First-principles data

Calculations on O11Se2Ta2 (R-3m, rhombohedral) with hybrid DFT (HSE06) yield a theoretical minimum direct energy gap of 4.45 eV, a theoretical SOC-corrected band gap of 4.38 eV and a theoretical spin-orbit-corrected direct band-gap energy of 4.38 eV. Calculations on SeSi2 (Cmcm, orthorhombic) with hybrid DFT (HSE06) yield a theoretical minimum direct energy gap of 0.50 eV, a theoretical SOC-corrected band gap of 0.49 eV and a theoretical spin-orbit-corrected direct band-gap energy of 0.49 eV. With hybrid DFT (HSE06), we obtain for Li3Fe2GaO6 (P-3m1) a theoretical minimum direct energy gap of 2.97 eV. Calculations on Ba2HfO2S2 (I4/mmm, tetragonal) with hybrid DFT (HSE06) yield a theoretical minimum direct energy gap of 3.66 eV, a theoretical SOC-corrected band gap of 3.53 eV and a theoretical spin-orbit-corrected direct band-gap energy of 3.53 eV. Calculations on N2OZr2 (P1, triclinic) with hybrid DFT (HSE06) yield a theoretical minimum direct energy gap of 2.92 eV and a theoretical SOC-corrected band gap of 2.76 eV. With hybrid DFT (HSE06), we obtain for GaHo4S9Sb (Aea2, orthorhombic) (remark: 4f levels left out) a theoretical minimum direct energy gap of 3.19 eV, a theoretical SOC-corrected band gap of 3.08 eV and a theoretical spin-orbit-corrected direct band-gap energy of 3.12 eV. With hybrid DFT (HSE06), we obtain for FrH3Si (Pnma, orthorhombic) a theoretical minimum direct energy gap of 2.89 eV, a theoretical SOC-corrected band gap of 2.89 eV and a theoretical spin-orbit-corrected direct band-gap energy of 2.89 eV. Calculations on Cs2CaCd2Se4 (C2/m) with hybrid DFT (HSE06) yield a theoretical minimum direct energy gap of 2.52 eV and a theoretical SOC-corrected band gap of 2.44 eV. Experimentally, Cr2O3 (corundum, R-3c) has a smallest direct gap of 3.2 eV (film, 300 K, UV-Vis-IR absorption). Calculations on alpha-Cr2O3 with hybrid DFT (HSE06) yield a theoretical minimum direct energy gap of 4.56 eV. With hybrid DFT (HSE06), we obtain for PdRb2S2 (Immm, orthorhombic) a theoretical minimum direct energy gap of 2.84 eV and a theoretical SOC-corrected band gap of 2.28 eV. Calculations on Mg3MnO4 (I4/mmm, tetragonal) with GW (G0W0 from r²SCAN) yield a theoretical minimum direct energy gap of 4.18 eV, a theoretical SOC-corrected band gap of 4.05 eV, a quasiparticle weight at the valence band maximum of 0.74 and a quasiparticle residue at the bottom of the conduction band of 0.84. Calculations on Cl14NaPa (P1, triclinic) with r²SCAN+rVV10 yield a theoretical minimum direct energy gap of 2.06 eV and a theoretical SOC-corrected band gap of 1.90 eV. With hybrid DFT (HSE06), we obtain for CsCuF6Ru (C2/c, monoclinic) a theoretical minimum direct energy gap of 2.38 eV. Calculations on Ga2P2Rb2S9 (Pmn2_1, orthorhombic) with hybrid DFT (HSE06) yield a theoretical minimum direct energy gap of 3.66 eV and a theoretical SOC-corrected band gap of 3.66 eV. With hybrid DFT (HSE06), we obtain for Li4O6TaY (C2, monoclinic) a theoretical minimum direct energy gap of 5.97 eV, a theoretical SOC-corrected band gap of 5.89 eV and a theoretical spin-orbit-corrected direct band-gap energy of 5.96 eV. With hybrid DFT (HSE06), we obtain for CrO2 (Pnma) a theoretical minimum direct energy gap of 0.89 eV. Calculations on AgI6K3Tl2 (C2/m, monoclinic) with r²SCAN+rVV10 yield a theoretical minimum direct energy gap of 3.47 eV and a theoretical SOC-corrected band gap of 3.12 eV. With hybrid DFT (HSE06), we obtain for AcCu2H6K (C2/c, monoclinic) a theoretical minimum direct energy gap of 2.15 eV, a theoretical SOC-corrected band gap of 2.15 eV and a theoretical spin-orbit-corrected direct band-gap energy of 2.15 eV. Calculations on C18H16Ge (C2/c, monoclinic) with hybrid DFT (HSE06) yield a theoretical minimum direct energy gap of 4.45 eV and a theoretical SOC-corrected band gap of 4.43 eV. Calculations on NaSn2SbBr8 (P2/m) with hybrid DFT (HSE06) yield a theoretical minimum direct energy gap of 2.51 eV, a theoretical SOC-corrected band gap of 1.87 eV and a theoretical spin-orbit-corrected direct band-gap energy of 2.40 eV. Calculations on Tl3SrNi2F9 (P-3m1) with hybrid DFT (HSE06) yield a theoretical minimum direct energy gap of 5.11 eV and a theoretical SOC-corrected band gap of 4.87 eV. With hybrid DFT (HSE06), we obtain for H6ILi (Immm, orthorhombic) a theoretical minimum direct energy gap of 5.88 eV, a theoretical SOC-corrected band gap of 5.65 eV and a theoretical spin-orbit-corrected direct band-gap energy of 5.71 eV. Calculations on KAgUS3 (Cmcm) with hybrid DFT (HSE06) yield a theoretical minimum direct energy gap of 2.38 eV. With DFT (r2SCAN), we obtain for NpPS4 (I4_1/acd, tetragonal) a theoretical minimum direct energy gap of 1.74 eV and a theoretical SOC-corrected band gap of 1.45 eV.